Calculated properties

Experiment gives K2O (Fm-3m) a volume of 22.22 Å³/atom (diffraction). antifluorite K2O (space group Fm-3m) was studied in DFT-LDA, where its cell volume per atom equals 19.7 Å3/atom.
Within GGA-PBEsol, K2LaAlTe4 (space group C2/m) is found to have a transverse wave speed c$_{T}$ in a polycrystalline solid of 1.846 km/s and a θ$_{D}$^el of 188.9 K.